HSE06 hybrid DFT gives MgZn5Te6 (P3m1) a calculated lowest direct bandgap of 2.253 eV and a hole effective mass m_h* harmonically averaged over directions of 0.314 m0.

rVV10 predicts that C6H5FN2O2 (P21/c) has a mean atomic volume of 9 Å^3/atom. In the lab, it shows a volume of 9.74 Å³/atom (120 K, diffraction).

DFT (PBEsol) predicts that BaTiO3 (I4/m) has a hole effective mass m_h* harmonically averaged over directions of 2.203 m0.

r2SCAN meta-GGA gives C26H18Se2 (P-1) (remark: doubtful) a hole effective mass m_h* harmonically averaged over directions of 3.898 m0.

r2SCAN meta-GGA predicts that Cu4Cd2HfSnS8 (Amm2) (+0.8% uniaxial strain along [100]) has a calculated lowest direct bandgap of 0.700 eV.

DFT-LDA gives Ta3Al (P4/mmm) a mean atomic volume of 17 Å^3/atom.

DFT (PBEsol) gives LaCoGeN (P4/nmm) a formation energy of -0.9 eV/atom.

HSE06 hybrid DFT predicts that Fe3Ir4Si (I4/mmm) has a formation energy of -0.5 eV/atom.